Calculated properties

Task: estimate the HSE06@PBE result for vacancy-ordered double perovskite Cs2HfI6.
Answer: computed energy band gap 3.29 eV

Q: What does PBE+rVV10L give for orthorhombic AlB2GaN4 [Pmm2]?
A: The computed energy band gap is 2.43 eV.

Task: estimate the DFT (LDA) result for GaAlAs2 [Cm] (+2% biaxial strain in the (001) plane).
Answer: computed energy band gap 0.52 eV

Task: estimate the DFT-PBE result for tetragonal GeO8Si2Zr [I-4].
Answer: computed energy band gap 2.46 eV

Q: What does GW (G₀W₀@PBE) give for GeSi5 [I-4m2] (-1% biaxial strain in the (110) plane)?
A: The computed energy band gap is 0.91 eV.

Q: What does PBE0 give for monoclinic bismuth antimonide (BiSb) [P2/c]?
A: The computed energy band gap is 0.00 eV.

Task: estimate the HSE06@PBE result for MgZn5O6 [Cm].
Answer: computed energy band gap 2.79 eV

Task: estimate the DFT-PBE result for a sheet of InAsS4.
Answer: computed energy band gap 0.00 eV

Task: estimate the DFT (r2SCAN) result for 6H-ZnS [P63mc] (started as P63mc).
Answer: computed energy band gap 2.73 eV
Experimentally, it has a band gap of 3.84 eV (6H).

Task: estimate the DFT-PBEsol result for AlB2-type B2Sc.
Answer: computed energy band gap 0.00 eV
When it is measured, the band gap is 0 eV (a metal, no gap).

Task: estimate the WC result for triclinic Al2I2P2Zn [P1].
Answer: computed energy band gap 0.80 eV

Task: estimate the GW (G₀W₀@PBE) result for tetragonal tin magnesium oxide (SnMgO2) [P4mm].
Answer: computed energy band gap 2.65 eV

Task: estimate the DFT (r2SCAN) result for tetragonal GeIn2S2Te2 [I-4m2] (using the GeAs2S2Te2 cell parameters).
Answer: computed energy band gap 0.00 eV

Q: What does hybrid DFT (HSE06) give for HfTi3O8 [P-42m]?
A: The computed energy band gap is 4.14 eV.

Task: estimate the PBE0@PBE result for hexagonal tungsten molybdenum sulfide (WMo3S8) [P-6m2] ((0001) biaxial strain, ε∥ = +1%, ε⊥ = 0).
Answer: computed energy band gap 1.91 eV

Task: estimate the DFT-PBEsol result for ThC [Fm-3m] (on the lattice of ThN).
Answer: computed energy band gap 0.00 eV
When unstrained ThC (Fm-3m) is measured, the band gap is 0 eV (a metal, no gap).

Q: What does GW (G₀W₀@PBE) give for cubic perovskite F3RbZn [Pm-3m]?
A: The computed energy band gap is 7.41 eV.

Task: estimate the HSE06@PBE result for orthorhombic AlBGaN3 [C222_1].
Answer: computed energy band gap 4.24 eV

Q: What does DFT-PBEsol give for NbP [F-43m]?
A: The computed energy band gap is 0.00 eV.
Measurements on NbP (I41md) find a band gap of 0 eV (a metal, no gap).

Task: estimate the DFT (LDA) result for trigonal molybdenum rhenium phosphide (MoReP2) [P-3m1] (using the MoHfP2 cell parameters).
Answer: computed energy band gap 0.00 eV

Task: estimate the GW (G₀W₀@PBE) result for trigonal Al3As2Sb [P3m1].
Answer: computed energy band gap 1.32 eV

Task: estimate the rVV10 result for orthorhombic AsClV [Amm2].
Answer: computed energy band gap 0.00 eV

Task: estimate the DFT-PBE result for tetragonal As2Ga4PSb [P-42m].
Answer: computed energy band gap 0.00 eV

Q: What does GW (G₀W₀@PBEsol) give for rhombohedral bismuth scandium oxide (BiScO3) [R3c] ((0001) biaxial strain, ε∥ = -1.5%, ε⊥ = 0)?
A: The computed energy band gap is 4.00 eV.